Computed values

Q: What does DFT (PBE) give for ReSTe (space group P3m1)?
A: The density of states within about 0.4 eV of the Fermi level is 0.699 states/eV per atom.

Q: What does PET-OMat-S (machine-learned potential) give for In<sub>3</sub>As<sub>2</sub>Sb (space group Imm2)?
A: The energy of formation is -0.18 eV per atom.

Q: What does DFT (PBE) give for HfTi<sub>2</sub>N<sub>3</sub> (space group P2/m)?
A: The lattice constant a is 5.345 Å, the lattice constant b is 3.089 Å, the lattice constant c is 7.543 Å, the density is 8.432 g/cm³, the mean distance to the nearest neighbour is 2.159 Å and the β of the conventional cell is 90.08 °.

Q: What does PET-MAD-S 1.6 (machine-learned potential) give for Ti<sub>2</sub>NbN<sub>3</sub> (space group C2/m) (remark: without LO-TO splitting)?
A: The top optical phonon is 603 cm⁻¹.

Task: estimate the PBE0@PBE result for Pb<sub>3</sub>ZrO<sub>5</sub> (space group I4/mcm) (under an applied pressure of 3 GPa).
Answer: computed band gap 3.08 eV

Q: What does DFT (PBEsol) give for orthorhombic magnesium silicon nitride (space group Pna2<sub>1</sub>) (+2.4% uniaxial deformation along [010], cell otherwise fixed)?
A: The lowest optical phonon at the zone centre (negative if imaginary) is 213.7 cm⁻¹.

Q: What does BLYP give for In<sub>2</sub>GaAlS<sub>6</sub> (space group P-6m2) (remark: doubtful: it includes the strain energy of another functional's geometry)?
A: The energy of formation is -0.56 eV per atom.

Q: What does DFT (PBEsol) give for Pt2Ni2GeSi3 (space group Pm) (-2% uniaxial strain along [100])?
A: The volume is 13.5 Å³ per atom.

Q: What does revPBE give for a two-dimensional crystal of nickel iodide (NiI<sub>2</sub>)?
A: The hole mass (harmonic mean over directions) is 0.540 m_e and the largest spin moment on one atom is 1.256 μB.

In experiments on unstrained BN (F-43m), the volume is 5.91 Å³/atom (diffraction).
Q: What does revPBE+D3 give for w-BN (space group P63mc) (-1.2% biaxial strain in the (0001) plane)?
A: The volume is 5.8 Å³ per atom.

Task: estimate the DFT (PBE) result for B2 ruthenium aluminide (space group Pm-3m) (in the unit cell of RuGa).
Answer: density of states within about 0.2 eV of the Fermi level 0.851 states/eV per atom, mean Fermi velocity 5.236 10⁵ m/s, Drude plasma energy (mean over directions) 7.525 eV and resistivity times mean free path, ρλ (mean over directions) 5.719 10⁻¹⁶ Ω m²

Q: What does r2SCAN+D3(BJ) give for Sn2S2SeTe (space group P3m1) (-0.5% uniaxial strain along [0001])?
A: The density of states within about 0.4 eV of the Fermi level is 0.219 states/eV per atom.

Task: estimate the DFT-LDA result for WMo (space group Cmmm) (+2% isotropic strain within the (001) plane) (remark: doubtful: the k-mesh, or the interpolation on it, may be too coarse).
Answer: density of states within about 0.2 eV of the Fermi level 0.540 states/eV per atom

Task: estimate the PET-OMat-S (machine-learned potential) result for Cs<sub>2</sub>PbZnBr<sub>6</sub> (space group P4/mmm).
Answer: bulk modulus 19 GPa

Task: estimate the r2SCAN meta-GGA result for InSn3 (space group Fm-3m) (+1.6% uniaxial strain along [111]) (remark: doubtful).
Answer: mean Fermi velocity 10.84 10⁵ m/s

Q: What does DFT (PBE) give for CdHgSTe (space group P3m1)?
A: The bulk modulus is 39 GPa.

Q: What does DFT-LDA give for HfSi3O8 (space group R3m)?
A: The energy of formation is -3.20 eV per atom.

Q: What does MACE-MPA-0 (machine-learned potential) give for OsFeNi<sub>6</sub> (space group C2/m) (-3% isotropic strain within the (001) plane)?
A: The volume is 11.2 Å³ per atom.

Q: What does r2SCAN meta-GGA give for Sn<sub>3</sub>Si<sub>3</sub>N<sub>8</sub> (space group Pm) (+2.4% biaxial (010) strain at constant perpendicular cell length)?
A: The mean distance to the nearest neighbour is 1.835 Å, the shortest distance from N to its first shell of neighbours is 1.736 Å and the longest distance from N to its first shell of neighbours is 2.026 Å.

In experiments on LiCl (Fm-3m), a = 5.13 Å (rock-salt (B1), 298 K) and the density is 2.068 g/cm³ (rock salt, 295 K, X-ray density).
Q: What does r2SCAN meta-GGA give for B1 lithium chloride?
A: The lattice constant a is 5.082 Å and the density is 2.146 g/cm³.

Task: estimate the DFT (PBEsol) result for Lu<sub>4</sub>S<sub>5</sub>O (space group Cm) (remark: doubtful: it includes the strain energy of another functional's geometry).
Answer: energy of formation -2.32 eV per atom

Task: estimate the DFT-LDA result for Nb<sub>8</sub>C<sub>5</sub>N (space group Cmmm) (-1.5% isotropic strain within the (010) plane).
Answer: computed band gap 0.00 eV

Q: What does DFT (PBE) give for NiAg<sub>2</sub>Al<sub>3</sub> (space group P4/mmm) (-1.5% isotropic strain within the (001) plane)?
A: The computed band gap is 0.00 eV.

Task: estimate the PET-OMat-S (machine-learned potential) result for B<sub>2</sub>NP (space group R3m).
Answer: shear modulus (Hill average) 187.3 GPa, Young's modulus (Hill average) 435.9 GPa, elastic constant C11 431.6 GPa, elastic constant C12 82.48 GPa, elastic constant C13 85.77 GPa and elastic constant C33 593.8 GPa

As measured, unstrained HfMn2 (P63/mmc) has a volume of 14.79 Å³/atom (diffraction).
Task: estimate the DFT-LDA result for HfMn<sub>2</sub> (space group P6<sub>3</sub>/mmc) (-1% isotropic strain within the (11-20) plane).
Answer: volume 13.0 Å³ per atom

Q: What does revPBE give for BiAlO<sub>3</sub> (space group R3m) (+1% isotropic strain within the (0001) plane)?
A: The hole mass (harmonic mean over directions) is 1.405 m_e.

Task: estimate the DFT (PBE) result for indium tantalate (InTaO<sub>4</sub>) (space group Cmmm) (-2% isotropic strain within the (100) plane).
Answer: energy relative to the unstrained cell 14.15 meV/atom and mean in-plane stress, positive in tension -8.898 GPa

Task: estimate the DFT-LDA result for C11b niobium disilicide (+0.5% isotropic strain within the (001) plane).
Answer: lowest optical phonon at the zone centre (negative if imaginary) 260.9 cm⁻¹

Q: What does DFT (PBEsol) give for sinoite (disilicon dinitride oxide) (-3.6% isotropic strain within the (010) plane)?
A: The lowest optical phonon at the zone centre (negative if imaginary) is 200.5 cm⁻¹.

Q: What does DFT (PBE) give for Sn<sub>3</sub>Ge<sub>3</sub>As<sub>8</sub> (space group R3)?
A: The density is 5.332 g/cm³, the mean distance to the nearest neighbour is 2.546 Å, the lattice constant a is 12.70 Å, the lattice constant c is 7.854 Å and the mean distance from the As site to its 3 nearest neighbours is 2.598 Å.

Task: estimate the SevenNet-0 (machine-learned potential) result for MnFePt (space group P3m1) (remark: not the ground state).
Answer: lowest optical phonon at the zone centre (negative if imaginary) 74.03 cm⁻¹

Q: What does PBE+D3(BJ) give for TiF2Br2 (space group Cmmm)?
A: The lattice constant a is 3.906 Å, the lattice constant b is 16.15 Å, the lattice constant c is 3.902 Å, the density is 3.314 g/cm³ and the mean distance to the nearest neighbour is 2.132 Å.